First-principles data

When CoZr2 (I4/mcm) is measured, a = 6.36, c = 5.514 Å (303 K, powder XRD). With PBE, we obtain for CoZr2 [I4/mcm] a lattice constant a of 6.329 Å and a lattice constant c of 5.526 Å.
When CuP2 (P21/c) is measured, the formation enthalpy is -29 kcal/mol (298 K). With PBE0, we obtain for CuP2 [P21/c] an energy of formation of -0.20 eV per atom.